Relaxed structures from a DFT study of Fe on Hf's site in HfO2 (P21/c)

They can include metastable forms and reference structures, such as a clean host or a free molecule. Learned potentials proposed many of the starting structures, and made any amorphous part.

A periodic cell (FeHf23O48, charge +1, net moment 5 μB), relaxed in HSE06 with forces of up to 0.12 eV/Å left:
72
Lattice="5.9776 -5.1817 -5.2301 5.9776 5.1817 -5.2301 3.3847 0 10.4407" pbc="T T T"
O 8.494 0.904 -7.049
Hf 10.186 -0.218 -6.756
Hf 7.299 2.39 -6.318
O 9.001 -1.729 -5.978
O 10.823 1.288 -5.351
O 6.244 -1.265 -5.116
O 11.339 -1.246 -5.125
O 6.212 3.98 -5.081
O 8.033 1.733 -4.417
O 8.014 -3.562 -4.299
Hf 9.835 -2.341 -4.13
Hf 9.725 2.822 -4.142
Hf 6.856 0.22 -3.712
Hf 11.991 0.221 -3.724
O 8.551 -0.939 -3.415
O 10.414 1.331 -2.755
O 5.411 -3.888 -2.744
O 5.3 1.335 -2.73
O 5.765 -1.32 -2.522
O 10.907 -1.322 -2.521
O 5.794 3.84 -2.492
O 12.759 0.934 -1.897
O 2.494 0.889 -1.785
O 7.625 0.88 -1.844
O 7.608 -4.319 -1.614
Hf 4.197 -0.202 -1.538
Hf 9.328 -0.211 -1.54
Hf 14.459 -0.181 -1.537
Hf 6.359 -2.738 -1.109
Hf 6.456 2.363 -1.103
O 3.03 -1.7 -0.777
O 8.126 -1.687 -0.81
O 8.176 3.452 -0.822
O 4.857 1.268 -0.111
O 10 1.252 -0.131
O 5.347 -1.255 0.108
O 10.465 -1.26 0.091
O 7.247 -3.549 0.663
O 7.192 1.699 0.773
O 12.329 1.68 0.759
Hf 8.915 -2.366 1.039
Hf 8.896 2.809 1.081
Hf 6.015 0.218 1.514
Hf 11.123 0.224 1.51
Fe 0.819 0.003 1.59
O 7.695 -0.927 1.815
O 12.816 -0.898 1.839
O 2.554 -0.779 1.828
O 7.712 4.292 1.81
O 9.57 -3.84 2.438
O 4.449 1.34 2.492
O 9.559 1.334 2.479
O 4.898 -1.336 2.71
O 10.028 -1.327 2.702
O 10.03 3.86 2.727
O 6.767 0.892 3.38
Hf 3.417 -0.238 3.719
Hf 8.458 -0.215 3.687
Hf 5.586 -2.813 4.131
Hf 10.644 -2.791 4.068
Hf 5.602 2.385 4.13
O 7.271 -1.679 4.441
O 7.292 3.507 4.433
O 9.099 -3.84 5.012
O 4.038 1.253 5.081
O 9.121 1.265 5.093
O 4.497 -1.262 5.338
O 6.335 1.712 6.009
Hf 8.064 -2.413 6.283
Hf 8.036 2.823 6.304
Hf 5.162 0.207 6.736
O 6.849 -0.897 7.044

A periodic cell (FeHf23O48, net moment 6 μB), relaxed in HSE06 with forces of up to 0.22 eV/Å left:
72
Lattice="5.9776 -5.1817 -5.2301 5.9776 5.1817 -5.2301 3.3847 0 10.4407" pbc="T T T"
O 8.478 0.896 -7.022
Hf 10.201 -0.232 -6.768
Hf 7.294 -2.837 -6.302
Hf 7.305 2.415 -6.297
O 9.002 -1.724 -6.008
O 10.849 1.261 -5.352
O 11.325 -1.266 -5.117
O 6.211 -1.238 -5.109
O 6.204 3.993 -5.096
O 8.025 -3.54 -4.421
O 8.058 1.756 -4.388
Hf 9.838 2.736 -4.181
Hf 9.73 -2.407 -4.149
Fe 6.784 -4.895 -3.68
Hf 6.871 0.22 -3.698
Hf 12.009 0.182 -3.707
O 8.582 -0.886 -3.418
O 10.433 1.302 -2.75
O 5.294 -3.863 -2.739
O 5.313 1.335 -2.737
O 10.898 -1.357 -2.505
O 5.799 -1.34 -2.507
O 5.78 3.844 -2.496
O 7.615 -4.315 -1.844
O 2.523 0.883 -1.824
O 7.617 0.861 -1.812
O 12.737 0.88 -1.834
Hf 4.234 -0.217 -1.532
Hf 9.335 -0.222 -1.531
Hf 14.472 -0.199 -1.516
Hf 6.468 -2.828 -1.125
Hf 6.433 2.38 -1.108
O 8.168 3.462 -0.865
O 3.058 -1.7 -0.769
O 8.169 -1.73 -0.81
O 4.875 1.251 -0.121
O 9.984 1.264 -0.136
O 5.377 -1.263 0.108
O 10.464 -1.251 0.118
O 7.19 -3.485 0.777
O 7.191 1.724 0.78
O 12.287 1.717 0.78
Hf 8.899 -2.372 1.088
Hf 8.913 2.801 1.072
Hf 6.013 0.223 1.506
Hf 11.115 0.223 1.525
O 2.506 -0.884 1.774
O 7.71 -0.886 1.813
O 12.809 -0.886 1.823
O 7.738 4.294 1.802
O 9.569 -3.855 2.475
O 4.417 1.296 2.481
O 9.549 1.341 2.482
O 4.856 -1.344 2.695
O 10.021 -1.334 2.73
O 10.047 3.851 2.724
O 6.752 0.89 3.387
Hf 3.356 -0.172 3.724
Hf 8.472 -0.21 3.697
Hf 5.578 -2.811 4.128
Hf 5.598 2.386 4.142
O 7.262 -1.684 4.422
O 7.29 3.488 4.425
O 9.067 -3.861 5.059
O 4.016 1.268 5.103
O 9.142 1.283 5.097
O 4.482 -1.24 5.333
O 6.346 1.714 6.006
Hf 8.049 -2.394 6.295
Hf 8.07 2.852 6.307
Hf 5.171 0.223 6.747
O 6.86 -0.893 7.044

A periodic cell (FeHf23O48, charge -4, net moment 4 μB), relaxed in HSE06 with forces of up to 0.14 eV/Å left:
72
Lattice="5.9776 -5.1817 -5.2301 5.9776 5.1817 -5.2301 3.3847 0 10.4407" pbc="T T T"
O 8.482 0.892 -7.037
Hf 10.282 -0.192 -6.758
Hf 7.327 -2.86 -6.303
Hf 7.288 2.396 -6.309
O 9.015 -1.69 -6.035
O 10.687 1.283 -5.279
O 6.198 3.912 -5.171
O 11.303 -1.321 -5.089
O 6.227 -1.248 -5.106
O 8.05 -3.454 -4.493
O 8.009 1.735 -4.418
Hf 9.704 -2.393 -4.149
Hf 9.77 2.823 -4.124
Hf 11.947 0.207 -3.751
Hf 6.858 0.214 -3.708
O 8.564 -0.875 -3.399
O 5.3 1.295 -2.764
O 5.26 -3.849 -2.703
O 10.39 1.34 -2.705
O 5.796 -1.356 -2.506
O 10.86 -1.356 -2.485
O 5.748 3.764 -2.485
O 2.543 0.877 -1.864
O 7.815 -4.13 -1.85
O 7.62 0.887 -1.828
O 12.711 0.868 -1.829
Hf 4.231 -0.248 -1.551
Hf 9.336 -0.246 -1.51
Hf 14.451 -0.209 -1.523
Hf 6.44 -2.937 -1.072
Hf 6.431 2.378 -1.108
O 3.024 -1.702 -0.8
O 8.127 -1.67 -0.755
O 8.129 3.5 -0.787
O 4.882 1.245 -0.153
O 9.98 1.251 -0.118
O 5.333 -1.241 0.108
O 10.473 -1.24 0.13
O 7.206 1.699 0.76
O 12.299 1.716 0.781
O 7.126 -3.405 0.868
Hf 8.907 -2.376 1.088
Hf 8.892 2.828 1.08
Hf 6.024 0.212 1.493
Hf 11.137 0.222 1.534
Fe 0.983 0.164 1.576
O 7.731 -0.86 1.814
O 12.839 -0.855 1.795
O 7.7 4.307 1.805
O 2.647 -0.919 1.862
O 9.57 -3.875 2.472
O 4.494 1.311 2.455
O 9.568 1.342 2.477
O 5.002 -1.338 2.717
O 10.038 -1.34 2.724
O 10.033 3.849 2.692
O 6.86 0.942 3.329
Hf 3.378 -0.181 3.67
Hf 8.475 -0.224 3.685
Hf 5.58 -2.816 4.128
Hf 5.562 2.293 4.172
O 7.271 -1.683 4.42
O 7.266 3.484 4.42
O 9.025 -3.84 4.997
O 9.111 1.249 5.088
O 3.881 1.319 5.159
O 4.462 -1.311 5.329
O 6.331 1.76 6.043
Hf 8.099 -2.434 6.308
Hf 8.069 2.865 6.291
Hf 5.158 0.213 6.669
O 6.862 -0.914 7.009

A periodic cell (FeHf23O48, charge +4, net moment 4 μB), relaxed in DD-RSH-CAM:
72
Lattice="5.9776 -5.1817 -5.2301 5.9776 5.1817 -5.2301 3.3847 0 10.4407" pbc="T T T"
O 8.562 0.87 -7.099
Hf 10.218 -0.248 -6.783
Hf 7.324 -2.747 -6.395
Hf 7.388 2.259 -6.404
O 9.012 -1.726 -5.996
O 10.873 1.246 -5.345
O 11.333 -1.298 -5.178
O 6.221 -1.315 -5.119
O 6.054 5.094 -5.044
O 8.044 1.694 -4.48
O 7.971 -3.518 -4.335
Hf 9.849 -2.391 -4.151
Hf 9.712 2.805 -4.102
Hf 11.871 0.159 -3.752
Hf 6.925 0.182 -3.741
O 8.559 -0.978 -3.429
O 10.361 1.3 -2.758
O 5.29 1.453 -2.757
O 5.399 -3.859 -2.733
O 10.908 -1.337 -2.563
O 5.832 3.661 -2.607
O 5.726 -1.251 -2.494
O 12.717 0.982 -2.009
O 7.598 0.835 -1.875
O 2.499 0.907 -1.779
Hf 14.349 -0.159 -1.744
O 7.586 -4.349 -1.559
Hf 9.317 -0.214 -1.551
Hf 4.134 -0.244 -1.444
Hf 6.387 -2.724 -1.127
Hf 6.536 2.32 -1.017
O 8.144 -1.699 -0.781
O 8.201 3.397 -0.8
O 2.982 -1.698 -0.74
O 4.871 1.221 -0.091
O 10.005 1.244 -0.142
O 5.328 -1.317 0.14
O 10.515 -1.261 0.05
O 7.27 -3.534 0.73
O 12.334 1.676 0.743
O 7.22 1.635 0.802
Hf 9.019 -2.323 1.042
Hf 8.914 2.758 1.093
Hf 6.009 0.151 1.541
Hf 11.149 0.21 1.455
O 7.669 4.292 1.714
O 7.696 -0.998 1.848
O 12.827 -0.916 1.834
O 2.588 -0.826 1.871
Fe 0.981 0.135 1.959
O 9.577 -3.832 2.444
O 4.457 1.326 2.505
O 9.611 1.276 2.455
O 4.9 -1.344 2.747
O 10.066 -1.327 2.678
O 9.983 3.82 2.784
O 6.779 0.867 3.385
Hf 8.453 -0.234 3.677
Hf 3.384 -0.229 3.766
Hf 5.572 -2.795 4.127
Hf 5.581 2.348 4.074
O 7.369 3.475 4.383
O 7.288 -1.703 4.479
O 9.044 -3.946 4.997
O 4.057 1.269 5.101
O 9.156 1.324 5.069
O 4.483 -1.266 5.378
O 6.313 1.693 5.998
Hf 7.891 2.797 6.221
Hf 7.992 -2.357 6.341
Hf 5.13 0.182 6.762
O 6.819 -0.893 7.104

A periodic cell (FeHf23O48, charge +3, net moment 3 μB), relaxed in DD-RSH-CAM with forces of up to 0.20 eV/Å left:
72
Lattice="5.9776 -5.1817 -5.2301 5.9776 5.1817 -5.2301 3.3847 0 10.4407" pbc="T T T"
O 8.551 0.866 -7.11
Hf 10.23 -0.246 -6.785
Hf 7.326 -2.738 -6.397
Hf 7.398 2.265 -6.41
O 9.018 -1.731 -5.988
O 10.829 1.275 -5.362
O 11.335 -1.266 -5.17
O 6.212 -1.306 -5.117
O 6.113 5.121 -5.064
O 8.014 1.735 -4.464
O 7.958 -3.456 -4.27
Hf 9.862 -2.36 -4.127
Hf 9.69 2.829 -4.12
Hf 11.925 0.214 -3.787
Hf 6.867 0.201 -3.713
O 8.556 -0.96 -3.427
O 10.389 1.322 -2.778
O 5.42 -3.844 -2.721
O 5.292 1.305 -2.723
O 5.828 3.814 -2.563
O 5.735 -1.291 -2.505
O 10.923 -1.328 -2.544
O 12.729 0.95 -1.989
O 7.633 0.873 -1.886
O 2.487 0.91 -1.79
Hf 14.347 -0.201 -1.719
Hf 9.324 -0.218 -1.567
O 7.619 -4.316 -1.536
Hf 4.176 -0.19 -1.503
Hf 6.347 -2.689 -1.088
Hf 6.476 2.337 -1.109
O 2.987 -1.686 -0.757
O 8.114 -1.672 -0.794
O 8.189 3.421 -0.817
O 10.016 1.227 -0.154
O 4.856 1.258 -0.097
O 5.315 -1.272 0.128
O 10.484 -1.294 0.061
O 7.283 -3.615 0.596
O 7.202 1.641 0.745
O 12.343 1.642 0.74
Hf 8.931 -2.377 1.013
Hf 8.887 2.739 1.066
Hf 6.019 0.187 1.526
Hf 11.138 0.173 1.455
O 7.691 -0.98 1.843
O 7.66 4.238 1.755
O 12.807 -0.958 1.855
O 2.593 -0.784 1.894
Fe 0.941 0.119 1.954
O 9.55 -3.857 2.437
O 9.601 1.261 2.444
O 4.472 1.334 2.51
O 4.916 -1.342 2.745
O 10.045 -1.347 2.684
O 9.985 3.804 2.778
O 6.791 0.882 3.378
Hf 8.457 -0.236 3.674
Hf 3.452 -0.26 3.771
Hf 5.589 -2.821 4.125
Hf 5.609 2.367 4.11
O 7.295 -1.722 4.465
O 7.411 3.452 4.471
O 9.06 -3.931 4.991
O 4.084 1.241 5.094
O 9.158 1.321 5.078
O 4.488 -1.297 5.371
O 6.318 1.672 6.026
Hf 7.994 -2.365 6.345
Hf 7.929 2.72 6.346
Hf 5.117 0.174 6.767
O 6.798 -0.926 7.09

A periodic cell (FeHf23O48, charge +2, net moment 4 μB), relaxed in DD-RSH-CAM with forces of up to 0.18 eV/Å left:
72
Lattice="5.9776 -5.1817 -5.2301 5.9776 5.1817 -5.2301 3.3847 0 10.4407" pbc="T T T"
O 8.506 0.915 -7.07
Hf 10.191 -0.202 -6.772
Hf 7.331 2.383 -6.328
O 9.009 -1.708 -5.972
O 10.845 1.284 -5.394
O 6.234 -1.271 -5.1
O 11.315 -1.248 -5.114
O 6.168 4.107 -5.063
O 8.043 1.72 -4.446
O 7.907 -3.578 -4.34
Hf 9.842 -2.343 -4.115
Hf 9.736 2.811 -4.139
Hf 6.867 0.228 -3.705
Hf 11.995 0.224 -3.745
O 8.538 -0.964 -3.401
O 5.446 -3.876 -2.818
O 10.432 1.313 -2.768
O 5.309 1.343 -2.726
O 5.735 -1.295 -2.497
O 10.894 -1.335 -2.523
O 5.79 3.832 -2.467
O 7.642 0.897 -1.859
O 12.77 0.91 -1.906
O 2.478 0.919 -1.765
O 7.666 -4.303 -1.717
Hf 14.417 -0.272 -1.597
Hf 4.186 -0.171 -1.513
Hf 9.329 -0.213 -1.547
Hf 6.365 -2.708 -1.097
Hf 6.464 2.357 -1.088
O 3.033 -1.687 -0.772
O 8.114 -1.683 -0.805
O 8.153 3.503 -0.79
O 4.856 1.28 -0.1
O 10.016 1.253 -0.147
O 5.346 -1.253 0.113
O 10.445 -1.268 0.088
O 7.239 -3.563 0.641
O 7.208 1.676 0.758
O 12.322 1.697 0.772
Hf 8.887 -2.378 1.034
Hf 8.908 2.784 1.067
Hf 6.029 0.208 1.519
Hf 11.123 0.219 1.495
Fe 0.878 -0.092 1.724
O 7.703 -0.929 1.835
O 12.814 -0.901 1.843
O 7.694 4.248 1.812
O 2.615 -0.864 1.872
O 9.558 -3.823 2.458
O 4.445 1.324 2.495
O 9.57 1.321 2.472
O 4.95 -1.355 2.729
O 10.036 -1.303 2.7
O 10.02 3.845 2.717
O 6.758 0.877 3.39
Hf 3.479 -0.277 3.724
Hf 8.46 -0.193 3.688
Hf 10.696 -2.703 4.032
Hf 5.616 -2.833 4.129
Hf 5.581 2.373 4.138
O 7.284 3.465 4.432
O 7.315 -1.712 4.457
O 8.958 -3.773 4.911
O 4.043 1.237 5.096
O 9.14 1.292 5.09
O 4.511 -1.274 5.34
O 6.326 1.716 6.021
Hf 8.022 2.821 6.303
Hf 8.003 -2.338 6.353
Hf 5.134 0.228 6.75
O 6.82 -0.864 7.072

A periodic cell (FeHf23O48, charge +1, net moment 3 μB), relaxed in DD-RSH-CAM with forces of up to 0.19 eV/Å left:
72
Lattice="5.9776 -5.1817 -5.2301 5.9776 5.1817 -5.2301 3.3847 0 10.4407" pbc="T T T"
O 8.491 0.905 -7.064
Hf 10.172 -0.208 -6.754
Hf 7.298 2.389 -6.317
O 8.997 -1.727 -5.965
O 10.833 1.288 -5.355
O 6.235 -1.272 -5.11
O 11.334 -1.241 -5.12
O 6.197 3.958 -5.074
O 8.042 1.711 -4.442
O 8.011 -3.541 -4.273
Hf 9.849 -2.327 -4.126
Hf 9.713 2.822 -4.14
Hf 6.864 0.214 -3.713
Hf 12.002 0.232 -3.722
O 8.552 -0.943 -3.401
O 10.425 1.332 -2.753
O 5.411 -3.89 -2.741
O 5.311 1.337 -2.731
O 5.757 -1.314 -2.513
O 10.901 -1.316 -2.516
O 5.779 3.845 -2.482
O 7.638 0.902 -1.861
O 12.77 0.939 -1.901
O 2.489 0.896 -1.788
O 7.674 -4.26 -1.725
Hf 4.187 -0.196 -1.539
Hf 9.324 -0.206 -1.541
Hf 14.457 -0.184 -1.531
Hf 6.35 -2.718 -1.093
Hf 6.458 2.37 -1.102
O 3.026 -1.697 -0.774
O 8.109 -1.671 -0.799
O 8.153 3.504 -0.796
O 4.865 1.275 -0.112
O 10.006 1.256 -0.137
O 5.332 -1.251 0.108
O 10.447 -1.266 0.097
O 7.244 -3.563 0.636
O 7.203 1.694 0.753
O 12.337 1.665 0.75
Hf 8.895 -2.378 1.033
Hf 8.893 2.816 1.084
Hf 6.025 0.223 1.506
Hf 11.119 0.219 1.509
Fe 0.809 -0.042 1.617
O 7.69 -0.931 1.823
O 7.704 4.281 1.831
O 12.806 -0.913 1.852
O 2.564 -0.824 1.853
O 9.575 -3.84 2.434
O 4.462 1.339 2.483
O 9.565 1.334 2.475
O 4.913 -1.339 2.712
O 10.01 -1.328 2.706
O 10.02 3.862 2.73
O 6.772 0.905 3.365
Hf 3.451 -0.256 3.705
Hf 8.451 -0.213 3.688
Hf 5.599 -2.821 4.135
Hf 10.638 -2.779 4.065
Hf 5.598 2.386 4.131
O 7.279 3.513 4.449
O 7.269 -1.676 4.452
O 9.112 -3.845 5.01
O 4.049 1.245 5.075
O 9.126 1.259 5.092
O 4.496 -1.274 5.339
O 6.336 1.697 5.996
Hf 8.066 -2.421 6.288
Hf 8.022 2.811 6.301
Hf 5.16 0.202 6.737
O 6.844 -0.902 7.053

A periodic cell (FeHf23O48, charge +1, net moment 5 μB), relaxed in DD-RSH-CAM with forces of up to 0.22 eV/Å left:
72
Lattice="5.9776 -5.1817 -5.2301 5.9776 5.1817 -5.2301 3.3847 0 10.4407" pbc="T T T"
O 8.499 0.909 -7.065
Hf 10.18 -0.213 -6.757
Hf 7.3 2.39 -6.32
O 8.997 -1.722 -5.965
O 10.825 1.295 -5.358
O 6.238 -1.27 -5.111
O 11.33 -1.238 -5.119
O 6.192 3.96 -5.088
O 8.037 1.717 -4.435
O 8.02 -3.596 -4.308
Hf 9.841 -2.33 -4.126
Hf 9.712 2.823 -4.139
Hf 6.861 0.216 -3.712
Hf 12.001 0.228 -3.724
O 8.547 -0.951 -3.397
O 10.423 1.334 -2.754
O 5.433 -3.887 -2.748
O 5.311 1.331 -2.734
O 5.755 -1.316 -2.514
O 10.896 -1.319 -2.519
O 5.782 3.842 -2.491
O 7.634 0.899 -1.855
O 12.768 0.937 -1.903
O 2.495 0.903 -1.792
O 7.663 -4.283 -1.655
Hf 4.188 -0.195 -1.54
Hf 9.323 -0.208 -1.539
Hf 14.457 -0.185 -1.535
Hf 6.349 -2.72 -1.09
Hf 6.459 2.37 -1.104
O 3.022 -1.691 -0.769
O 8.106 -1.665 -0.792
O 8.159 3.493 -0.797
O 4.865 1.279 -0.117
O 10.009 1.255 -0.134
O 5.333 -1.251 0.11
O 10.446 -1.266 0.095
O 7.242 -3.559 0.646
O 12.34 1.665 0.748
O 7.2 1.696 0.76
Hf 8.897 -2.375 1.035
Hf 8.892 2.812 1.086
Hf 6.024 0.223 1.51
Hf 11.122 0.221 1.508
Fe 0.809 -0.029 1.588
O 7.689 -0.93 1.827
O 12.81 -0.906 1.849
O 7.704 4.28 1.829
O 2.554 -0.809 1.85
O 9.579 -3.84 2.431
O 4.459 1.337 2.485
O 9.564 1.334 2.474
O 4.91 -1.338 2.718
O 10.016 -1.325 2.706
O 10.023 3.861 2.728
O 6.771 0.9 3.369
Hf 3.446 -0.256 3.716
Hf 8.453 -0.211 3.689
Hf 5.599 -2.82 4.135
Hf 10.641 -2.78 4.059
Hf 5.599 2.385 4.132
O 7.277 3.513 4.445
O 7.271 -1.672 4.457
O 9.108 -3.835 5
O 4.048 1.246 5.078
O 9.13 1.262 5.088
O 4.495 -1.271 5.341
O 6.338 1.701 5.997
Hf 8.066 -2.416 6.286
Hf 8.028 2.816 6.3
Hf 5.162 0.205 6.737
O 6.842 -0.905 7.058

A periodic cell (FeHf23O48, net moment 4 μB), relaxed in DD-RSH-CAM with forces of up to 0.20 eV/Å left:
72
Lattice="5.9776 -5.1817 -5.2301 5.9776 5.1817 -5.2301 3.3847 0 10.4407" pbc="T T T"
O 8.486 0.908 -7.038
Hf 10.195 -0.23 -6.767
Hf 7.298 -2.832 -6.298
Hf 7.315 2.413 -6.298
O 8.996 -1.714 -5.997
O 10.864 1.256 -5.361
O 11.313 -1.271 -5.114
O 6.196 -1.231 -5.108
O 6.195 4.003 -5.083
O 8.021 -3.537 -4.438
O 8.069 1.74 -4.406
Hf 9.714 -2.412 -4.15
Hf 9.845 2.717 -4.188
Fe 6.781 -4.898 -3.668
Hf 6.877 0.217 -3.7
Hf 12.015 0.174 -3.708
O 8.576 -0.893 -3.404
O 10.444 1.296 -2.754
O 5.301 -3.862 -2.746
O 5.327 1.337 -2.74
O 10.89 -1.359 -2.5
O 5.791 -1.34 -2.504
O 5.773 3.852 -2.495
O 7.624 -4.311 -1.865
O 2.53 0.893 -1.836
O 7.623 0.871 -1.824
O 12.744 0.891 -1.848
Hf 4.231 -0.216 -1.535
Hf 9.332 -0.221 -1.534
Hf 14.467 -0.193 -1.515
Hf 6.477 -2.829 -1.127
Hf 6.436 2.384 -1.103
O 8.161 3.473 -0.857
O 3.052 -1.687 -0.75
O 8.164 -1.723 -0.798
O 4.883 1.249 -0.123
O 9.993 1.267 -0.142
O 5.369 -1.267 0.112
O 10.454 -1.249 0.123
O 7.2 -3.501 0.761
O 7.197 1.714 0.767
O 12.293 1.708 0.765
Hf 8.894 -2.375 1.089
Hf 8.907 2.799 1.072
Hf 6.017 0.221 1.507
Hf 11.118 0.222 1.524
O 2.5 -0.911 1.791
O 7.702 -0.896 1.825
O 12.804 -0.895 1.835
O 7.732 4.282 1.816
O 9.579 -3.856 2.474
O 4.419 1.287 2.474
O 9.558 1.339 2.474
O 4.84 -1.345 2.696
O 10.009 -1.33 2.733
O 10.039 3.852 2.734
O 6.756 0.904 3.373
Hf 3.358 -0.165 3.737
Hf 8.468 -0.204 3.696
Hf 5.584 -2.808 4.127
Hf 5.604 2.39 4.144
O 7.253 -1.671 4.431
O 7.287 3.498 4.44
O 9.072 -3.857 5.058
O 4.029 1.273 5.101
O 9.152 1.293 5.093
O 4.472 -1.242 5.34
O 6.353 1.705 5.995
Hf 8.045 -2.392 6.29
Hf 8.064 2.848 6.306
Hf 5.176 0.222 6.749
O 6.852 -0.902 7.059
